Formula, Symmetry, Case, Method, Remark, Result, measured
Al-Cu compound Al2Cu, "I4_1/amd, #141", -, r2SCAN-L, -, V/N 14.8 A^3/atom, Al2Cu (I4/mcm): volume 14.96 Å³/atom (diffraction)
Ba2IrO4, I4/mmm, -2% biaxial strain in the (001) plane, rev-vdW-DF2, -, V/N 15.2 A^3/atom, -
indium gallium scandium nitride (InGa2Sc3N6), "Amm2, #38", "biaxial ε∥ = +1%, (001) plane", r2SCAN, -, cell parameter a 4.613 Å; unit-cell parameter b 3.629 Å; unit-cell edge length c 18.65 Å; crystal density 5.035 g/cm3; mean NN distance 2.050 Å; distance from nitrogen to the closest atom in its first coordination shell 1.971 Å, -
ordered Mg0.25Cd0.25Zn0.5S, "R3m, #160", "biaxial ε∥ = +1.5%, (0001) plane", LDA, -, directionally averaged hole effective mass (harmonic mean) 0.486 m0, -
Ni-Cu-Sn compound Ni3Cu3Sn2, "Pmmm, #47", -, PET-OMat-S (machine-learned potential), without LO-TO splitting, top zone-centre optical mode 221 cm⁻¹, -
As10Te3, "R-3m, #166", at a pressure of 6 GPa, rev-vdW-DF2, doubtful, density of states within about 0.4 eV of the Fermi energy 0.243 states/eV per atom, -
Ni-Al compound Ni5Al6, "Immm, #71", -, PBEsol+SOC, "doubtful: the average over energy may be far from the value at the Fermi level itself, and can even change the other way", density of states within about 0.4 eV of the Fermi energy 0.404 states/eV per atom, -
InB3N3P, "Amm2, #38", -, HSE06, -, density of states within about 0.2 eV of the Fermi energy 0.210 states/eV per atom, -
barium lanthanum niobium oxide (Ba2LaNbO6), "C2/m, #12", -, TM, -, computed Eg^dir 3.306 eV, -
ordered LiMg0.5Zn0.5N, "R3m, #160", -, PET-OMat-S (machine-learned potential), without LO-TO splitting, top zone-centre optical mode 535 cm⁻¹, -
ordered CdS0.1Se0.1Te0.8, "C2/m, #12", -, PET-OMat-S (machine-learned potential), without LO-TO splitting, top zone-centre optical mode 214 cm⁻¹, -
CsCl-type RhHf, -, -, optB88-vdW, -, computed electronic band gap 0.00 eV, "RhHf (phase not stated): band gap 0 eV (a metal, no gap)"
Sn2Cd3Te5, R-3m, -, PBEsol, -, computed electronic band gap 0.00 eV, -
lanthanum nickel zinc antimonide (La2Ni3ZnSb4), "P-4m2, #115", uniaxial strain ε = +1% along [110], AM05, "doubtful: the average over energy may be far from the value at the Fermi level itself, and can even change the other way", density of states within about 0.2 eV of the Fermi energy 0.402 states/eV per atom, -
Ti-Co-Pt compound Ti6CoPt, "I4/mmm, #139", -, HSE06, -, V/N 15.5 A^3/atom, -
cadmium nickel silicide (Cd3Ni4Si), "P4/mmm, #123", at a pressure of 9 GPa, r2SCAN, -, cell parameter a 2.796 Å; unit-cell edge length c 13.35 Å; crystal density 9.554 g/cm3; mean NN distance 2.531 Å; average distance from the Cd site to its 12 nearest neighbors 2.718 Å, -
calcium magnesium iridium oxide (Ca5MgIr2O12), "P1, #1", -, r2SCAN, doubtful, directionally averaged hole effective mass (harmonic mean) 2.649 m0, -
calcium copper oxide (Ca2CuO3), "Immm, #71", at a pressure of 15 GPa, r2SCAN, -, cell parameter a 3.080 Å; unit-cell parameter b 3.690 Å; unit-cell edge length c 11.82 Å; crystal density 4.738 g/cm3; mean NN distance 1.996 Å; distance from calcium to the closest atom in its first coordination shell 2.236 Å, "Ca2CuO3 (Immm): a = 3.259, b = 3.779, c = 12.239 Å (diffraction, on the paper's own axes); Ca2CuO3 (Immm) at ambient pressure: density 4.28 g/cm³ (single crystal, directly measured density)"
La2Sn2O7, Fd-3m, -, PBEsol, -, V/N 13.9 A^3/atom, -
cesium manganese oxide (CsMnO2), "Fd-3m, #227", -, HSE06, -, density of states within about 0.2 eV of the Fermi energy 0.228 states/eV per atom; spin polarization ratio near the Fermi energy 100 %; largest atomic spin magnetic moment 3.534 μ_B, -
PdAgZnAl, P4/nmm, -, r2SCAN, -, crystal density 8.521 g/cm3; mean NN distance 2.640 Å, -
InGa3P4, P-4m2, -, PBEsol, doubtful, CBM effective mass 0.10 m0, -
scandium hafnium niobium carbide (ScHf2NbC4), "P2/m, #10", -, r2SCAN, -, crystal density 9.315 g/cm3; mean NN distance 2.277 Å; cell parameter a 5.606 Å; unit-cell parameter b 3.248 Å; unit-cell edge length c 5.629 Å; β (conventional cell) 109.2 °, -
Ir4Mn, C2/m, at 2 GPa, rMS-RPBEl, -, density of states within about 0.4 eV of the Fermi energy 0.831 states/eV per atom; largest atomic spin magnetic moment 3.027 μ_B, -